{"formula": "K5Na3Ta3Nb5O24", "sg": "P1", "xc": "DFT (r2SCAN)", "shear modulus [GPa]": 48, "Young's modulus [GPa]": 130}
{"formula": "CeTh3O8", "sg": "R-3m", "xc": "hybrid DFT (HSE06)", "computed band gap [eV]": 3.67}
{"formula": "calcium copper germanide (Ca2Cu2Ge3)", "sg": "Cmcm", "xc": "DFT (r2SCAN)", "mean energy of a set of vacancies [eV]": 1.30}
{"formula": "CaSi2O5", "sg": "P-1", "xc": "DFT (r2SCAN)", "energy of formation [eV per atom]": -3.12, "expt.": "formation enthalpy = -2483 kJ/mol (by high-temperature oxide melt calorimetry)"}
{"formula": "CrZr7(P2O7)8", "sg": "P-1", "xc": "DFT (PBEsol)", "shear modulus [GPa]": 42, "Young's modulus [GPa]": 95}
{"formula": "TaV5C4", "sg": "C2/m", "case": "(100) surface", "xc": "the study of adsorption in HSE06 (starting from r2SCAN's structures)", "adsorption energy of O by HSE06 [eV]": -2.437}
{"formula": "Tl3PbBi", "sg": "C2/m", "xc": "r2SCAN+rVV10", "density [g/cm³]": 11.24, "energy above competing phases [meV/atom]": 22, "cohesive energy [eV/atom]": 2.55, "states at Fermi level [per eV per atom]": 0.43}
{"formula": "Na3VO4 (sodium orthovanadate)", "sg": "Pmn21", "case": "neutral missing O atom, under oxygen-rich conditions", "xc": "DFT (r2SCAN)", "defect formation energy [eV]": 5.19}
{"formula": "Sc-Pd-Au compound ScPd4Au4", "sg": "I4/mmm", "xc": "DFT (r2SCAN)", "energy of formation [eV per atom]": -0.47}
{"formula": "MgHgSi2As4(110) surface", "sg": "I-4", "xc": "DFT (r2SCAN)", "remark": "on (110), with the saddle 0.52 eV below the gas", "barrier to splitting gaseous NH3 in r2SCAN [eV]": 0.00}
{"formula": "SiSe", "sg": "Pnma", "case": "(100) surface", "xc": "HSE06, as a correction to r2SCAN+rVV10", "ionisation energy by HSE06 [eV]": 4.57, "electron affinity by HSE06 [eV]": 4.16}
{"formula": "Sc-Au compound Sc3Au5", "sg": "P4/mmm", "xc": "DFT (r2SCAN)", "volume [Å³ per atom]": 18.6}
{"formula": "Ca-Bi compound CaBi2", "sg": "Cmcm", "xc": "r2SCAN+rVV10", "volume [Å³ per atom]": 30.6, "expt.": "volume = 30.82 Å³/atom (diffraction)"}
{"formula": "Mg-Au-Ga compound MgAu2Ga", "sg": "P63/mmc", "case": "(10-12) facet", "xc": "r2SCAN+rVV10", "surface energy [J/m²]": 1.20}
{"formula": "Gd-Zn compound GdZn3", "sg": "Pnma", "case": "(132) facet", "xc": "DFT (r2SCAN)", "work function [eV]": 3.74}
{"formula": "CuBe4Cd3Sn8P16", "sg": "I-4", "xc": "DFT (r2SCAN)", "bulk modulus [GPa]": 73}